{"formula": "ZrMoC2", "sg": "P4/mmm", "case": "-1.5% biaxial strain in the (001) plane", "xc": "DFT-PBEsol", "electronic DOS in a window of about ±0.2 eV centered on the Fermi energy [states/eV per atom]": 0.409, "average vF [10⁵ m/s]": 6.383, "average in-plane normal stress (+ tensile, − compressive) [GPa]": -11.44}
{"formula": "ScLuO3", "sg": "R-3c", "xc": "DFT-r2SCAN", "average volume per atom [Å³/atom]": 13}
{"formula": "GaB₅N₃Sb₃", "sg": "P6̄m2, No. 187", "xc": "r2SCAN+rVV10", "electronic DOS in a window of about ±0.4 eV centered on the Fermi energy [states/eV per atom]": 0.205}
{"formula": "Tl₂TeCl₆", "sg": "Fm3̄m, No. 225", "case": "uniaxial strain ε = +2% along [001]", "xc": "DFT (LDA)", "average volume per atom [Å³/atom]": 26, "expt.": "unstrained Tl2TeCl6 (Fm-3m): volume 28.68 Å³/atom (diffraction)"}
{"formula": "Ge2Bi2Te5", "sg": "R3m", "case": "+0.75% biaxial strain in the (0001) plane", "xc": "DFT (LDA)", "remark": "doubtful: the gap is so narrow that the bands may be inverted", "conduction-band effective mass [m_0]": 0.17}
{"formula": "La₂RuAlO₆", "sg": "P4/mmm, No. 123", "case": "at p = 12 GPa", "xc": "PET-OMat-S (machine-learned potential)", "average volume per atom [Å³/atom]": 11}
{"formula": "InAlO₃", "sg": "C2/m, No. 12", "case": "uniaxial strain ε = +3% along [001]", "xc": "WC", "harmonic mean of the directional hole effective masses [m_0]": 3.362}
{"formula": "GaAl2PAs2", "sg": "P3m1", "case": "-0.75% uniaxial strain along [0001]", "xc": "PET-MAD-S 1.6 (machine-learned potential)", "E_strain [meV per atom]": 0.550, "stress along the uniaxial loading direction (positive for tension) [GPa]": -1.032}
{"formula": "InGaPAs", "sg": "P-4m2", "case": "-0.75% biaxial strain in the (001) plane", "xc": "PBE0@PBE", "calculated minimum direct energy gap [eV]": 1.860}
{"formula": "Ru₂N", "sg": "R3̄m, No. 166", "xc": "DFT-r2SCAN", "electronic DOS in a window of about ±0.2 eV centered on the Fermi energy [states/eV per atom]": 1.048, "average vF [10⁵ m/s]": 4.361}
{"formula": "TaW₃Ag", "sg": "Cm, No. 8", "case": "at p = 5 GPa", "xc": "DFT-r2SCAN", "average volume per atom [Å³/atom]": 16}
{"formula": "Ti₅C₂N₃", "sg": "R3̄m, No. 166", "xc": "DFT-PBE", "electronic DOS in a window of about ±0.2 eV centered on the Fermi energy [states/eV per atom]": 0.318}
{"formula": "MgAl₂S₂Se₂", "sg": "I4₁md, No. 109", "case": "+3.6% isotropic strain within the (001) plane", "xc": "PET-OMAD-S (machine-learned potential)", "E_strain [meV per atom]": 10.47, "average in-plane normal stress (+ tensile, − compressive) [GPa]": 2.227}
{"formula": "PbSiGe₂", "sg": "R3m, No. 160", "case": "uniaxial strain ε = -3% along [11̄00]", "xc": "DFT-PBEsol", "electronic DOS in a window of about ±0.2 eV centered on the Fermi energy [states/eV per atom]": 0.161, "average vF [10⁵ m/s]": 6.337, "E_strain [meV per atom]": 5.567, "stress along the uniaxial loading direction (positive for tension) [GPa]": -2.135}
{"formula": "InSn₅", "sg": "F222, No. 22", "case": "+1% isotropic strain within the (001) plane", "xc": "DFT-PBE", "a-axis lattice constant [Å]": 3.260, "b lattice parameter [Å]": 8.440, "c [Å]": 25.01, "D_calc [g/cm³]": 6.839, "nearest-neighbor distance averaged over all atoms [Å]": 3.067, "smallest first-neighbour distance of indium [Å]": 3.081}
{"formula": "Pb2ZrTiO6", "sg": "P4mm", "xc": "HSEsol", "calculated Eg [eV]": 3.4}